Formula  Space group  Case  lab value  Functional  Remark  Result
La2In  P6_3/mmc, no. 194  -  -  PBE  -  density of states within about 0.2 eV of the Fermi level 1.471 states/eV per atom
BaCaMn2Bi4  P4mm  -  -  r²SCAN  not the ground state  magnetic moment 1.09 μB per atom
Th2SbN2  I4/mmm, no. 139  -3% biaxial strain parallel to (001), zero out-of-plane strain  -  r²SCAN  -  mean distance to the nearest neighbour 2.560 Å; shortest distance from Sb to its first shell of neighbours 3.591 Å; longest distance from Sb to its first shell of neighbours 3.991 Å
Pb8Cd2S5Te5  Cm  -  -  revPBE  doubtful: it includes the strain energy of another functional's geometry  formation energy -0.42 eV per atom
trilithium arsenate  I4/mmm, no. 139  -  -  PBEsol  -  hole mass (harmonic mean over directions) 1.342 m_e
MgSiO3  Cm  -  MgSiO3 (R-3): highest zone-centre phonon = 802 cm⁻¹ (powder, 293 K, Raman spectroscopy)  SevenNet-0 (machine-learned potential)  doubtful: it relaxed to a cell whose proportions differ from the given one's by over 8%; without LO-TO splitting  highest zone-center phonon 989 cm⁻¹
Pb2SnTiO6  P4/mmm  -  -  PBE  doubtful  electron effective mass 0.42 electron masses
selenium disulfide  C2, no. 5  ordered C2 structure with 67% unlike-atom pairs  -  HSEsol  -  theoretical band gap 2.11 eV
Pt8GeSi7  Pm  +3% biaxial strain in the (100) plane, other dimensions held  -  PBEsol  -  mean distance to the nearest neighbour 2.438 Å; shortest distance from Pt to its first shell of neighbours 2.417 Å; longest distance from Pt to its first shell of neighbours 3.102 Å
Al3PAs2  P3m1, no. 156  -3% uniaxial strain parallel to [11-20]  -  PBE  -  mean transverse strain 0.720 %
SrCd3Se4  Pm-3m, no. 221  -  -  PET-OMat-S (machine-learned potential)  -  lowest optical phonon at the zone centre (negative if imaginary) 28.23 cm⁻¹
HfZrS4  P2/m, no. 10  +1% (100) biaxial strain  -  PBE+D3(BJ)  -  lattice constant a 5.720 Å; lattice constant b 3.658 Å; lattice constant c 6.332 Å; density 4.988 g/cm³; mean distance to the nearest neighbour 2.550 Å; shortest distance from Hf to its first shell of neighbours 2.546 Å
SiGe  P63/mmc  -  -  r²SCAN  doubtful  density of states within about 0.2 eV of the Fermi level 0.312 states/eV per atom
MnP-type chromium monophosphide  -  -0.75% (001) biaxial strain  CrP (Pnma): a = 5.366, b = 3.13, c = 5.94 Å (diffraction, on the paper's own axes); unstrained CrP (Pnma): density = 5.49 g/cm³ (theoretical density)  PBEsol  -  lattice constant a 5.240 Å; lattice constant b 2.994 Å; lattice constant c 5.918 Å; density 5.934 g/cm³; mean distance to the nearest neighbour 2.277 Å; shortest distance from P to its first shell of neighbours 2.277 Å
SnGe2Si2  Cm, no. 8  -  -  SevenNet-0 (machine-learned potential)  -  lowest optical phonon at the zone centre (negative if imaginary) 56.21 cm⁻¹
MgFe2Al2O6  Pnnm, no. 58  -  -  PBE+U  -  lattice constant a 5.042 Å; lattice constant b 5.738 Å; lattice constant c 8.927 Å